formula  symmetry  system  theory  remark  result  observed
Ca3GeO5  P-43m  -1% biaxial strain in the (001) plane  DFT (PBEsol)  doubtful  hole eff. mass (directional harmonic avg.) 1.922 m₀  -
MnAu3Al  P21/m  -  r2SCAN meta-GGA  -  electronic density of states near the Fermi level (within about 0.2 eV) 0.260 states/eV per atom; spin polarisation in the vicinity of the Fermi level -9.47 %; maximum local spin moment 4.212 μB  -
TaIr2Co  Amm2  -  DFT (PBEsol)  -  Debye temperature Θ_D from the average sound velocity 421.5 K  -
Rh5Zn4Al  P4/mmm  -  r2SCAN+SOC  -  electronic density of states near the Fermi level (within about 0.2 eV) 0.466 states/eV per atom  -
FePt3Pd8  P2/m  on the lattice of FePt3Ni8  DFT (PBEsol)  -  magnetic moment per atom 0.37 μ_B/atom  -
KMnBiCl6  P312  ferromagnetically ordered  WC  doubtful: it includes the strain energy of another functional's geometry  E_form -1.27 eV atom⁻¹  -
Cd2Zn2STe3  R3m  -  DFT (PBEsol)  -  E_form -0.39 eV atom⁻¹  -
YRu  Pm-3m  under uniaxial strain of -1.5% in the [111] direction  M11-L  -  electronic density of states near the Fermi level (within about 0.2 eV) 0.582 states/eV per atom; mean carrier speed at the Fermi energy 7.754 10⁵ m/s  -
C12H12S4  P21/c  at 0.5 GPa  r2SCAN+D3(BJ)  -  a-axis lattice constant 6.197 Å; unit-cell parameter b 13.79 Å; unit-cell parameter c 12.74 Å; mass density 1.740 g/cm^3; mean nearest-neighbour distance 1.238 Å; shortest C–neighbor distance in the first coordination shell 1.089 Å  -
IrPd8  I4/mmm  -  r2SCAN meta-GGA  -  electronic density of states near the Fermi level (within about 0.2 eV) 1.912 states/eV per atom  -
KNaTl2Cl8  I-4  -  DFT (PBEsol)  -  m_e* 0.52 m₀  -
C2ClNO  P-1  at 0.5 gigapascals  GLLB-SC  doubtful  hole eff. mass (directional harmonic avg.) 5.521 m₀  -
Nb4Fe5Ge  P4/mmm  -  MACE-MPA-0 (machine-learned potential)  -  arithmetic mean of the Voigt and Reuss shear moduli 61.92 GPa; modulus of elasticity (Hill average) 166.7 GPa; c11 230.5 GPa; c12 145.1 GPa; c13 152.9 GPa; c33 264.6 GPa  -
Ti3Bi2Sb  Cmcm  -  r2SCAN meta-GGA  -  mass density 8.772 g/cm^3; mean nearest-neighbour distance 2.785 Å; a-axis lattice constant 3.668 Å; unit-cell parameter b 10.31 Å; unit-cell parameter c 13.69 Å; average distance from the Ti site to its 9 nearest neighbors 3.007 Å  -
PdAu3Sn6  P3m1  -  DFT (PBEsol)  -  E_form -0.27 eV atom⁻¹  -
IrSn2  I4/mcm  -  r2SCAN meta-GGA  -  E_form -0.19 eV atom⁻¹  -
Cs2LuScS4  R-3m  -  HSE06 hybrid DFT  -  calculated E_gap 2.81 eV  -
Ag2CuAl4  R3m  under biaxial strain of -1% in the (0001) plane  TASK  doubtful  electronic density of states near the Fermi level (within about 0.2 eV) 0.242 states/eV per atom  -
FePTe  P2_1/c  -  DFT-LDA  -  V/N 16.1 Å³/atom  -
B5Al3PSb7  Pmm2  under uniaxial strain of -2.4% in the [100] direction  MACE-MPA-0 (machine-learned potential)  -  V/N 20.9 Å³/atom  -
MgCd2Zn2O5  C222_1  -  MACE-MPA-0 (machine-learned potential)  -  bulk modulus K 107 GPa  -
C7H5Br2NO2  P-1  -  r2SCAN+rVV10  -  V/N 11.8 Å³/atom  volume = 12.35 Å³/atom (293 K, diffraction)
Mg3CrO6  R3  -  DFT (PBEsol)  -  E_form -2.29 eV atom⁻¹  -
C10H9N3  P-1  -  HSE06+D3  -  calculated E_gap 3.56 eV  -
CoAu2PdIn  P3m1  -  MACE-MPA-0 (machine-learned potential)  -  E_form 0.07 eV atom⁻¹  -
Li2SiO3  Cmc21  +3.6% uniaxial strain along [010]  AM05  -  V/N 10.2 Å³/atom  unstrained Li2SiO3 (Cmc21): volume = 9.83 Å³/atom (298 K, diffraction)
Ni2AgCu3  P4/mmm  -  vdW-DF3-opt1  -  electronic density of states near the Fermi level (within about 0.2 eV) 0.906 states/eV per atom  -
Ti3Ga  I4/mmm  under biaxial strain of +3% in the (001) plane  PET-OMat-S (machine-learned potential)  -  V/N 16.8 Å³/atom  unstrained Ti3Ga (P63/mmc): volume = 16.54 Å³/atom (diffraction)
SrNiP6  C2/m  at the lattice parameters of SrPdP6  HSE06 hybrid DFT  -  calculated E_gap 0.41 eV  -
ScNb4Fe5  P4/mmm  under uniaxial strain of +2.4% in the [100] direction  PBEsol+DMFT  -  calculated E_gap 0.00 eV  -
CS2  Cmce  -  PBE0  -  calculated smallest direct gap 4.566 eV  -
HfMnIrRh  F-43m  -  DFT-LDA  -  electronic density of states near the Fermi level (within about 0.2 eV) 0.365 states/eV per atom; mean carrier speed at the Fermi energy 3.837 10⁵ m/s; spin polarisation in the vicinity of the Fermi level -42.93 %; maximum local spin moment 3.756 μB  -